Task: estimate the vdW-DF result for ordered YSc0.5In1.5AlN4 (Pm) (remark: doubtful: it includes the strain energy of another functional's geometry).
Answer: formation enthalpy -0.9 eV per atom

Task: estimate the DFT-PBE result for CrN6Ti4W (C2/m).
Answer: formation enthalpy -1.2 eV per atom

Task: estimate the PET-MAD-S 1.6 (machine-learned potential) result for AsGa3Sb2 (Imm2).
Answer: formation enthalpy -0.3 eV per atom

Task: estimate the DFT (r2SCAN) result for Mn3Co3Sn2 (Amm2) (remark: doubtful: it includes the strain energy of another functional's geometry).
Answer: formation enthalpy 0.0 eV per atom

Task: estimate the DFT-PBEsol result for C2CrMo (P-3m1).
Answer: formation enthalpy 0.0 eV per atom

Q: What does DFT (r2SCAN) give for CoNiSi2 (P21)?
A: The formation enthalpy is -0.4 eV per atom.

Q: What does PBE+D3(BJ) give for a 2D sheet of S3Se3TiZr2 (R3) (layer count 1)?
A: The formation enthalpy is -1.3 eV per atom.

Q: What does MACE-MPA-0 (machine-learned potential) give for a 2D sheet of MoS4Ta (Cm) (layer count 1) (remark: doubtful: it includes the strain energy of another functional's geometry)?
A: The formation enthalpy is -1.0 eV per atom.

Task: estimate the PBE+rVV10L result for rock-salt ZrN (Fm-3m) (remark: doubtful: it includes the strain energy of another functional's geometry).
Answer: formation enthalpy -1.9 eV per atom
In experiments on it, the formation enthalpy is -372 kJ/mol (298 K).

Q: What does PET-OMAD-S (machine-learned potential) give for HfNbSe4 (P2/m) (remark: doubtful: it includes the strain energy of another functional's geometry)?
A: The formation enthalpy is -1.1 eV per atom.

Q: What does PET-MAD-S 1.6 (machine-learned potential) give for ordered In0.5Ga0.5P (Cm)?
A: The formation enthalpy is -0.4 eV per atom.

Task: estimate the PET-OMAD-S (machine-learned potential) result for CHf5N4 (R-3m).
Answer: formation enthalpy -1.8 eV per atom

Q: What does PET-MAD-S 1.6 (machine-learned potential) give for a 2D sheet of GeSeSn2Te5?
A: The formation enthalpy is 0.0 eV per atom.

Q: What does DFT-PBEsol give for Cd5ZnP2Bi2 (Cmmm)?
A: The formation enthalpy is 0.1 eV per atom.

Task: estimate the DFT-PBEsol result for ordered NiPdGe0.5Si1.5 (Pm).
Answer: formation enthalpy -0.5 eV per atom

Q: What does DFT (LDA) give for ordered Zr0.5Ti0.5Ge0.5Si1.5 (C2)?
A: The formation enthalpy is -0.6 eV per atom.